Computed values

strontium chromate (SrCrO4) (space group I4_1/a, tetragonal)
functional: r2SCAN
remark: without LO-TO splitting
highest optical phonon frequency at Γ: 948 cm^-1
measured: SrCrO4 (P21/c): highest zone-centre phonon = 970 cm⁻¹ (single crystal, Raman spectroscopy)

Al2Te2Se (space group Imm2, orthorhombic)
functional: r²SCAN+rVV10
remark: without LO-TO splitting
highest optical phonon frequency at Γ: 399 cm^-1

In3AsSe3 (space group Cm, monoclinic)
functional: r²SCAN+rVV10
remark: without LO-TO splitting
highest optical phonon frequency at Γ: 241 cm^-1

HoBi2O4Cl (space group P4/mmm, tetragonal)
functional: r2SCAN
remark: without LO-TO splitting
highest optical phonon frequency at Γ: 556 cm^-1